First-principles data

Crystal & Space group & Case & Theory & Remark & Result & expt. \\
\hline
ordered RbInTe0.5S1.5 & C2/c & - & r²SCAN+rVV10 & - & volume per atom 32.2 Å3/atom & - \\
LiMgAsS4 & I-4 & - & r²SCAN & - & bulk elastic modulus 27 GPa & - \\
CaPbFeNbO6 & R3 & - & r²SCAN+U & - & net magnetization 0.00 Bohr magnetons per atom & - \\
Li2PtSi & P4/mmm & - & PBEsol & - & volume per atom 13.0 Å3/atom & - \\
RaCeN2 & Cm & - & r²SCANh & - & net magnetization 0.00 Bohr magnetons per atom & - \\
Ba2Mg(BO3)2 & R-3m & - & r²SCAN0, of the electrons alone, at long wavelengths & - & linear birefringence 0.100; index of refraction 1.754 & - \\
TaVO5 & Pnma & - & r²SCAN & - & net magnetization 0.00 Bohr magnetons per atom & - \\
Cs3Ge & C2 & - & r²SCAN & - & E_f -0.12 eV atom⁻¹ & - \\
orthorhombic LaGaO3 & Pnma & - & PBEsol & - & hole self-trapping energy from the ab initio polaron equations 0.27 eV; self-trapped hole level depth from the polaron equations 0.94 eV; self-trapped hole (STH) rms radius 3.2 Å; maximum ionic displacement upon hole self-trapping 0.14 Å; stabilisation energy for electron self-trapping in the polaron-equation approach 0.00 eV; self-trapped electron level below the conduction band edge (polaron equations) 0.00 eV & - \\
L12 Cu3Al & Pm-3m & - & r²SCAN & - & shear modulus 45 GPa & - \\
Rb6PdGe4Cl24 & C2/m & (101) face & r²SCAN & - & γ_surf 0.08 J m⁻² & - \\
PtGe2O6 & P-31m & temperature: 300 & r²SCAN & - & c-axis phonon thermal conductivity κph at T = 300 K (Boltzmann transport equation, r²SCAN meta-GGA) 51.31 W m-1 K-1; lattice thermal conductivity enhancement on isotopic purification at 300 K (r2SCAN) 3.4 % & - \\
CaTi3In2 & P4/mmm & - & r²SCAN & - & net magnetization 0.00 Bohr magnetons per atom & - \\
MnCoP4 & P21212 & - & r²SCAN & - & volume per atom 12.8 Å3/atom & - \\
CaSnTe2 & R-3m & - & r²SCAN & - & E_f -1.04 eV atom⁻¹ & - \\
Sr4Dy4AgCu2AuTe6Se6 & Pm & temperature: 300 & r²SCAN+rVV10 & - & c-axis phonon thermal conductivity κph at T = 300 K (Boltzmann transport equation, r²SCAN meta-GGA) 0.53 W m-1 K-1 & - \\
Fe2Ni3Cu & Cmmm & - & r²SCAN & - & E_f -0.02 eV atom⁻¹ & - \\
In2AlN3 & Cc & - & r²SCANh & without LO-TO splitting & highest-frequency Γ mode without LO–TO splitting 684 cm⁻¹ & - \\
ZrTe & P-6m2 & (11-20) surface & r²SCAN & - & γ_surf 1.10 J m⁻² & - \\
BiAsTe3 & R3m & - & r²SCAN+rVV10 & - & E_f -0.11 eV atom⁻¹ & - \\
L12 FePd3 & Pm-3m & - & r²SCAN & - & maximum local magnetic moment 3.57 μ_B; magnetization 0.90 T; magnitude of the spin polarisation P at the Fermi energy 48 %; magnetic energy difference ΔE = E_other − EFM (lowest-energy other order) 87 meV per magnetic atom & ordered moment 3 μB (for Fe, neutron diffraction), saturation moment per atom 1.09 μB (Cu3Au type, 0 K, ordered state) \\
Li2BaBiF6 & Fm-3m & - & r²SCAN & - & maximum local magnetic moment 0.40 μ_B; magnetization 0.09 T; magnitude of the spin polarisation P at the Fermi energy 81 %; magnetic energy difference ΔE = E_other − EFM (lowest-energy other order) 41 meV per magnetic atom & - \\
Hg2Hf7O16 & R-3 & - & r²SCAN & - & ρ_calc 10.23 g/cm³; formation energy ΔEcp relative to the most competing phases 84 meV atom⁻¹; energy of cohesion 6.81 eV atom⁻¹ & - \\
La2W3O12 & C222 & - & r²SCAN0 & - & computed E_gap 6.97 eV & - \\